{"formula": "RhNiCuAl3", "sg": "P4mm, No. 99", "xc": "optB88-vdW", "V/N [Å3/atom]": 13.1}
{"formula": "tungstenite (WS2)", "sg": "P63/mmc, No. 194", "case": "under an applied pressure of 4.5 GPa", "experiment": "WS2 (P63/mmc) at ambient pressure: volume = 17.68 Å³/atom (diffraction)", "xc": "MACE-MPA-0+D3(BJ) (machine-learned potential)", "V/N [Å3/atom]": 16.8}
{"formula": "NiAu2F8", "sg": "C2/m, No. 12", "experiment": "NiAu2F8 (P21/c): volume = 13.70 Å³/atom (diffraction)", "xc": "BEEF-vdW", "V/N [Å3/atom]": 15.1}
{"formula": "Nb6Pt3Cu2Ni", "sg": "C2/m", "xc": "r2SCAN+rVV10", "V/N [Å3/atom]": 15.3}
{"formula": "palmierite-type Ba3V2O8", "case": "under an applied pressure of 8 GPa", "experiment": "Ba3V2O8 (R-3m) at ambient pressure: volume = 15.88 Å³/atom (diffraction)", "xc": "DFT-PBEsol", "V/N [Å3/atom]": 14.2}
{"formula": "B3AlP3As", "sg": "Pmm2", "xc": "DFT-PBEsol", "V/N [Å3/atom]": 14.0}
{"formula": "Sr2ZnCuO4", "sg": "Amm2, No. 38", "xc": "BLYP", "remark": "doubtful", "V/N [Å3/atom]": 14.7}
{"formula": "Na2Li2SnO4", "sg": "C2/m, No. 12", "xc": "DFT (LDA)", "V/N [Å3/atom]": 11.6}
{"formula": "V2CGa MAX phase", "xc": "SevenNet-l3i5 (machine-learned potential)", "V/N [Å3/atom]": 12.0}
{"formula": "SnGe12Si3", "sg": "P3m1, No. 156", "case": "-3% isotropic strain within the (0001) plane", "xc": "DFT-PBEsol", "V/N [Å3/atom]": 21.8}
{"formula": "Zr2NbCN", "sg": "C2", "xc": "DFT (r2SCAN)", "V/N [Å3/atom]": 14.1}
{"formula": "In3AlSbAs3", "sg": "Pmm2, No. 25", "xc": "DFT (LDA)", "V/N [Å3/atom]": 27.7}
{"formula": "SrMg2CuGa", "sg": "I4mm", "xc": "MS2", "V/N [Å3/atom]": 23.0}
{"formula": "YNi3Al2", "sg": "Cmmm, No. 65", "xc": "DFT-PBEsol", "V/N [Å3/atom]": 14.5}
{"formula": "PbSe2", "sg": "P42/mnm, No. 136", "xc": "hybrid DFT (HSE06)", "V/N [Å3/atom]": 30.7}
{"formula": "WSSe", "sg": "P-3m1", "xc": "PET-OMat-S+D3(BJ) (machine-learned potential)", "V/N [Å3/atom]": 18.8}
{"formula": "Mg3BN3", "sg": "P63/mmc", "case": "+1.5% uniaxial strain along [1-100]", "experiment": "unstrained Mg3BN3 (P63/mmc): volume = 12.46 Å³/atom (diffraction)", "xc": "mBEEF", "V/N [Å3/atom]": 12.4}
{"formula": "RuNiMgGa", "sg": "F-43m, No. 216", "xc": "DFT (r2SCAN)", "V/N [Å3/atom]": 13.2}
{"formula": "ScTaN2", "sg": "P63/mmc, No. 194", "xc": "MACE-MPA-0 (machine-learned potential)", "V/N [Å3/atom]": 10.8}
{"formula": "Cd3Se2Te", "sg": "P3m1, No. 156", "xc": "r2SCAN0", "V/N [Å3/atom]": 30.5}
{"formula": "BaAuAl2Ge", "sg": "I4mm, No. 107", "xc": "DFT-PBEsol", "V/N [Å3/atom]": 21.8}
{"formula": "CaHP", "sg": "Pnma", "xc": "DFT (r2SCAN)", "V/N [Å3/atom]": 17.8}
{"formula": "CaAl2O4", "sg": "P21/m, No. 11", "experiment": "CaAl2O4 (P21/c): volume = 12.73 Å³/atom (diffraction)", "xc": "vdW-DF", "V/N [Å3/atom]": 11.0}
{"formula": "Mg2SiGeAs4", "sg": "I-4, No. 82", "xc": "DFT (LDA)", "V/N [Å3/atom]": 23.3}